We ran revPBE+D3 on LaRu4P12 (lanthanum ruthenium phosphide) [Im-3] and found that its volume is 15 Å³/atom.
We ran r2SCAN0 on molybdite (molybdic oxide) and found that its calculated least direct gap is 5.57 eV. In the lab, MoO3 (orthorhombic alpha-MoO3, Pnma) shows a smallest direct gap of 3.2 eV (nanostructure, diffuse reflectance spectroscopy).
When lacunar spinel GaV4Se8 [F-43m] is calculated with revTPSS, the spin moment of V is 1.17 μB.
When Co2TiSi [Fm-3m] is calculated with DFT-PBE, the energy of formation is -0.7 eV/atom. Measurements on Co2TiSi (Fm-3m) find a formation enthalpy of -245 kJ/mol, or -0.636 eV per atom (give or take 0.018, at 298 K, by direct synthesis calorimetry).
We ran r2SCAN+rVV10 on CuSe3Br [Pmna] and found that its isotropic shear modulus is 13.6 GPa, its isotropic Young's modulus is 34.6 GPa, its isotropic Poisson's ratio is 0.270, its elastic constant C11 is 80.5 GPa, its elastic constant C12 is 13.6 GPa and its elastic constant C13 is 24.8 GPa.
We ran r2SCAN0 on RbH2PO4 (RDP) [I-42d] and found that its lattice constant a is 7.532 Å and its lattice constant c is 7.243 Å. Measurements on it find a = 7.58, c = 7.28 Å (H2_2 (KH2PO4 type)).
When TaCl3 (tantalum(III) chloride) [C2/m] is calculated with DFT-HSE06, the energy of formation is -1.3 eV/atom. As measured, TaCl3 (phase not stated) has a formation enthalpy of -130.5 kcal/mol, or -1.415 eV/atom (298 K).
When wolframite nickel(II) tungstate is calculated with BLYP, the energy of formation is -1.8 eV/atom. Experiment gives it a formation enthalpy of -270.9 kcal/mol (298 K).
We ran r2SCAN, corrected for spin-orbit coupling on CdSb [Pbca] and found that its energy of formation is -0.1 eV/atom. When it is measured, the formation enthalpy is -15.1 kJ/mol (298 K).
When CsDyZnTe3 (cesium dysprosium zinc telluride) [Cmcm] (r2SCAN+rVV10 optimized structure) is calculated with DFT-HSE06 (remark: 4f levels left out), the calculated band gap is 2.1 eV. As measured, it has a band gap of 2.12 eV (orthorhombic, approximate).
When MgO (magnesia) [Fm-3m] is calculated with DFT-PBE, the highest phonon at Γ with LO-TO splitting is 678 cm⁻¹ and the LO phonon at Γ is 678 cm⁻¹. Experiment gives it a zone-centre LO phonon of 717 cm⁻¹ (NaCl type, infrared reflection analysis).
When Ca(OH)2 (hydrated lime) [P-3m1] is calculated with DFT-PBEsol, the volume is 10 Å³/atom. In experiments on it, the volume is 10.97 Å³/atom (298 K, diffraction).
When alpha-Cs3Sb2Cl9 [P321] is calculated with r2SCAN, corrected for spin-orbit coupling, the calculated least direct gap is 2.44 eV. When Cs3Sb2Cl9 (orthorhombic beta phase, Pnma) is measured, the optical gap is 2.86 eV (UV-vis absorption).
When Li2CdGeS4 [Pmn21] (on the r2SCAN structure) is calculated with r2SCANh, the calculated least direct gap is 3.46 eV. In the lab, it shows a band gap of 3.05 eV (powder, diffuse reflectance).
We ran PBE0 on normal spinel magnesium aluminum oxide and found that its bulk modulus is 202 GPa. Measurements on MgAl2O4 (Fd-3m) find a bulk modulus of 196.9 GPa (adiabatic).
We ran HISS on ClNa3O4W [P4/nmm] (single point on the r2SCAN geometry) and found that its calculated band gap is 7.1 eV.